According to r2SCAN, Pb2RuLiO6 (R3) has a formation energy per atom of -1.3 eV/atom.
Experiment gives unstrained Ti3O5 (C2/m) a band gap of 0.3 eV (single crystal, 295 K, onset of optical conductivity from polarized reflectivity). At the PBEsol level, γ-Ti3O5 (C2/c) (-2.4% uniaxial strain along [100]) shows a computed energy gap of 0.0 eV.
At the mBEEF level, Mn2IrCo3Ga2 (P-4m2) shows a near-Fermi-level density of states (DOS, window half-width ≈ 0.2 eV) of 0.706 states/eV per atom, a spin polarization around the Fermi energy of -5.12 % and a highest spin magnetic moment among all atomic sites of 3.313 μ_B.
According to PBEsol, CdNa2GeSe3Te (Cm) has an effective mass of electrons of 0.15 m_0.
At the r2SCAN+D3(BJ) level, Ti2Pt3S6Se4 (P3m1) shows a formation energy per atom of -0.9 eV/atom.
At the PET-OMat-S (machine-learned potential) level, Ga3IrTi2 (R-3m) (remark: without LO-TO splitting) shows a highest Γ-point phonon frequency of 346 cm⁻¹.
At the PBEsol level, NiIn2Co5 (R3m) shows an atomic volume of 13 Å³/atom.
At the PBEsol level, ScGaCu2S4 (I-4) shows an atomic volume of 19 Å³/atom.
Measurements on CV2 (Pbcn) at ambient pressure find a volume of 10.99 Å³/atom (diffraction). According to PBEsol, CV2 (Pbcn) (under 2.5 GPa pressure) has an atomic volume of 11 Å³/atom.
According to HSE06, Sn2InAuNi8 (P3m1) has a near-Fermi-level density of states (DOS, window half-width ≈ 0.4 eV) of 0.435 states/eV per atom.
At the AM05 level, Zn5HgS5Se (P3m1) shows an absorption edge at α = 10 μm⁻¹ of 2.952 eV, an optical reflectivity at a wavelength of 589 nm of 22.96 %, an optical constant n at 589 nm of 2.818, an extinction coefficient k at 589 nm of 0.232, an optical constant n at 193 nm of 2.507 and an extinction coefficient k at 193 nm of 1.860.
According to r2SCAN+D3(BJ), C4H4S2 (P2_1) has a computed Eg (direct) of 2.023 eV.
At the MACE-MPA-0 (machine-learned potential) level, LuInGe2O7 (C2/m) shows a lowest optical-branch frequency at the BZ center (negative for an imaginary mode) of 34.43 cm⁻¹.
At the PBEsol level, Hg2CdS2Se (Cmc2_1) (under 3 GPa pressure) shows an atomic volume of 25 Å³/atom.
As measured, TaN (δ, NaCl type, Fm-3m) at ambient pressure has a = 4.336 Å (298 K). As measured, TaN (δ, fcc, Fm-3m) at ambient pressure has a density of 15.6 g/cm³. According to r2SCAN, cubic TaN (under 7.5 GPa pressure) has an a-axis lattice constant of 4.367 angstrom, a volumetric mass density of 15.55 g/cm^3, a mean nearest-neighbour (NN) spacing of 2.183 angstrom, a smallest first-neighbour distance of nitrogen of 2.183 angstrom, a longest N bond length in the first coordination shell of 2.183 angstrom and a volume change of -2.019 %.
According to PBEsol, IrPd3Ge4 (Pm) has a formation energy per atom of -0.5 eV/atom.